Calculated properties

Pt6YB2 [P6/mmm, no. 191] by SevenNet-0 (machine-learned potential) → volume 17 Å³/atom
Cu2TeI3Br3 [P1, no. 1] by vdW-DF2 → volume 36 Å³/atom
YAlO3 [P21/m] by PET-OMAD-S (machine-learned potential) → volume 13 Å³/atom [expt.: YAlO3 (P63/mmc): volume 12.34 Å³/atom (diffraction)]
Ag2ZnSnS4 [I-42m] by DFT-LDA → volume 21 Å³/atom
strontium metatantalate [Pbam, no. 55] by MACE-MPA-0 (machine-learned potential) → volume 14 Å³/atom [expt.: SrTa2O6 (Pnma): volume 13.12 Å³/atom (diffraction)]
OsLiF6 [P312, no. 149] by MACE-MPA-0 (machine-learned potential) → volume 14 Å³/atom
InAu2Sb [R-3m], +2.4% uniaxial strain along [1-100] by mBEEF → volume 22 Å³/atom
VLi2KO4 [I-42m, no. 121] by MS2 → volume 12 Å³/atom
Ga2Ni2ScLa [P-3m1, no. 164] by HSE06 hybrid DFT → volume 18 Å³/atom
KNa2BP2 [I4/mmm] by r²SCANh → volume 26 Å³/atom
PdCuZn2 [P4/mmm] by rMS-RPBEl → volume 13 Å³/atom
K2NaCsI4 [P2/m, no. 10] by SevenNet-l3i5 (machine-learned potential) → volume 47 Å³/atom
Mg2Cd3S3Te2 [R3m] by PET-OMat-S (machine-learned potential) → volume 29 Å³/atom
molybdenum triboride [R-3m, no. 166] by MACE-MPA-0 (machine-learned potential) → volume 9 Å³/atom
AlInBeSe4 [I-4, no. 82] by BEEF-vdW → volume 25 Å³/atom
Nb4B2SnTe [P-6m2, no. 187] by SOGGA → volume 16 Å³/atom